When the (110) face of Ta3Os2 (I4/mmm) is calculated with r2SCAN, the surface energy is 2.6 J/m². When ordered Ba0.125Sr0.875CuF4 (I422) is calculated with r²SCAN+U, the energy of formation is -3.1 eV per atom. We ran r²SCAN+U, with Sm³⁺ and U = 5 eV on NaSmSe2 (R-3m) (U: 5, valence: 3) and found that its position of the highest filled 4f level by r2SCAN+U is -4.9 eV. We ran r2SCAN on BaPt(AsO4)2 (C2/m) and found that its net moment is 0.0 μB per atom. We ran r2SCAN on ZrVGe (I4/mmm) and found that its largest atomic moment is 1.31 μB, its magnetisation is 0.00 T, its size of the spin polarisation at Fermi level is 0.00 % and its lead of parallel spins over the best other order is -50 meV per magnetic atom. When the (110) face of NaAlTe2 (I-42d) is calculated with r2SCAN (remark: on (110), next to Al and Te), the barrier to splitting adsorbed H2 in r2SCAN is 1.03 eV, the barrier to splitting gaseous H2 in r2SCAN is 0.956 eV, the energy of H2's fragments side by side in r2SCAN is 0.33 eV and the transition-state energy for splitting H2 in r2SCAN is 0.96 eV. When the (201) surface of U2Ru2Sn (P4/mbm) is calculated with r2SCAN, the surface energy is 1.4 J/m². When Ga2Te5 (I4/m) is calculated with DD-RSH-CAM with spin-orbit coupling, the calculated band gap is 1.5 eV. Experiment gives Ga2Te5 (I4/m) a smallest direct gap of 1.36 eV (film, optical absorption corrected for scattering). We ran r2SCAN on the (100) face of TaGa2 (Cmmm) and found that its surface energy is 1.4 J/m². When Ga4SnSb2Te (I-4) is calculated with r2SCAN, the energy of formation is -0.2 eV per atom. When Er2Co2Sn (Immm) is calculated with r2SCAN, the shear modulus is 41 GPa and the Young's modulus is 106 GPa. When the (210) face of HfNiSi (Pnma) (NM calculation) is calculated with r2SCAN, the work function is 4.4 eV.